Calculated properties

PET-OMat-S (machine-learned potential) run on B2NP [P3m1] (remark: without LO-TO splitting) finished: highest zone-center phonon frequency = 960 cm⁻¹
DFT-PBEsol run on Sc2C [P-3m1], on the lattice of Ta2C (remark: without LO-TO splitting) finished: highest zone-center phonon frequency = 555 cm⁻¹
DFT-PBEsol run on NaAsCO [R3m] (remark: without LO-TO splitting) finished: highest zone-center phonon frequency = 1874 cm⁻¹
MACE-MPA-0 (machine-learned potential) run on half-Heusler AlLiSi, +1% biaxial strain in the (110) plane (remark: without LO-TO splitting) finished: highest zone-center phonon frequency = 344 cm⁻¹
DFT-PBEsol run on In2GaN3 [Immm] (remark: without LO-TO splitting) finished: highest zone-center phonon frequency = 538 cm⁻¹
DFT-PBEsol run on ordered Ta0.75Nb0.25C [I4/mmm] (remark: without LO-TO splitting) finished: highest zone-center phonon frequency = 632 cm⁻¹
DFT-PBEsol run on B6P [R-3m], -1.2% biaxial strain in the (0001) plane (remark: without LO-TO splitting) finished: highest zone-center phonon frequency = 1077 cm⁻¹
DFT-PBEsol run on hexagonal close-packed Zn (remark: doubtful; without LO-TO splitting) finished: highest zone-center phonon frequency = 136 cm⁻¹ [measured: highest zone-centre phonon = 4.57 THz (hcp, 80 K, Γ3+ mode)]
DFT-r2SCAN run on ZrTaGe2 [R-3m] (remark: without LO-TO splitting) finished: highest zone-center phonon frequency = 248 cm⁻¹
PET-OMAD-S (machine-learned potential) run on GeSi7 [P-4m2] (remark: without LO-TO splitting) finished: highest zone-center phonon frequency = 496 cm⁻¹
DFT (LDA) run on PbSb2O6 [P-31m] (remark: without LO-TO splitting) finished: highest zone-center phonon frequency = 642 cm⁻¹
DFT (LDA) run on fluorite-type BaCl2 (remark: without LO-TO splitting) finished: highest zone-center phonon frequency = 174 cm⁻¹
DFT-PBEsol run on wurtzite CdS (remark: without LO-TO splitting) finished: highest zone-center phonon frequency = 298 cm⁻¹ [measured: CdS (F-43m): highest zone-centre phonon = 246 cm⁻¹ (film, 4.1 nm, 100 K, in situ resonant Raman)]
DFT-PBEsol run on Sr2AsBr [R-3m] (remark: without LO-TO splitting) finished: highest zone-center phonon frequency = 158 cm⁻¹
DFT-PBEsol run on hexagonal close-packed Os (remark: without LO-TO splitting) finished: highest zone-center phonon frequency = 223 cm⁻¹
DFT-r2SCAN run on Cu2TaTi [Pmmm] (remark: without LO-TO splitting) finished: highest zone-center phonon frequency = 275 cm⁻¹
PET-OMAD-S (machine-learned potential) run on L21-AlNi2Ti (remark: without LO-TO splitting) finished: highest zone-center phonon frequency = 321 cm⁻¹
DFT-PBEsol run on ordered In0.5Al0.5Sb [P-4m2], -1.5% biaxial strain in the (001) plane (remark: without LO-TO splitting) finished: highest zone-center phonon frequency = 315 cm⁻¹
DFT-PBEsol run on β1-Ni3Si (remark: without LO-TO splitting) finished: highest zone-center phonon frequency = 337 cm⁻¹
SevenNet-l3i5 (machine-learned potential) run on Ba2N [R-3m], +1% biaxial strain in the (0001) plane (remark: without LO-TO splitting) finished: highest zone-center phonon frequency = 195 cm⁻¹
DFT-PBE run on Al2TaW [P4/mmm], on the lattice of TiTaAl2 (remark: without LO-TO splitting) finished: highest zone-center phonon frequency = 309 cm⁻¹
DFT-PBEsol run on half-Heusler PtHfGe (remark: without LO-TO splitting) finished: highest zone-center phonon frequency = 182 cm⁻¹
PET-OMAD-S (machine-learned potential) run on Mo3Ta [Cmmm] (remark: without LO-TO splitting) finished: highest zone-center phonon frequency = 248 cm⁻¹
DFT-r2SCAN run on rocksalt HfC, +4.5% shear strain between [001] and [110] (remark: without LO-TO splitting) finished: highest zone-center phonon frequency = 434 cm⁻¹
DFT-PBEsol run on γ-TiAl [P4/mmm], at 6 GPa (remark: without LO-TO splitting) finished: highest zone-center phonon frequency = 339 cm⁻¹
DFT-r2SCAN run on α-Ti [P63/mmc], +1.6% biaxial strain in the (0001) plane (remark: without LO-TO splitting) finished: highest zone-center phonon frequency = 185 cm⁻¹
DFT-PBEsol run on AgCd [Pm-3m] (remark: without LO-TO splitting) finished: highest zone-center phonon frequency = 140 cm⁻¹
DFT-PBEsol run on α-Ga2O3 [R-3c], at 12 GPa (remark: without LO-TO splitting) finished: highest zone-center phonon frequency = 722 cm⁻¹ [measured: Ga2O3 (corundum, R-3c): highest zone-centre phonon = 686.7 cm⁻¹ (film, Raman scattering)]
PET-MAD-S 1.6 (machine-learned potential) run on VTaC2 [P-6m2] (remark: without LO-TO splitting) finished: highest zone-center phonon frequency = 751 cm⁻¹
DFT-PBEsol run on GaAl2P3 [I-4m2] (remark: without LO-TO splitting) finished: highest zone-center phonon frequency = 447 cm⁻¹
DFT-PBEsol run on NaGe2 [P-3m1], on the lattice of SrGe2 (remark: without LO-TO splitting) finished: highest zone-center phonon frequency = 235 cm⁻¹
DFT-PBEsol run on ordered Sc0.5Al0.5N [P-4m2], -0.75% biaxial strain in the (100) plane (remark: without LO-TO splitting) finished: highest zone-center phonon frequency = 659 cm⁻¹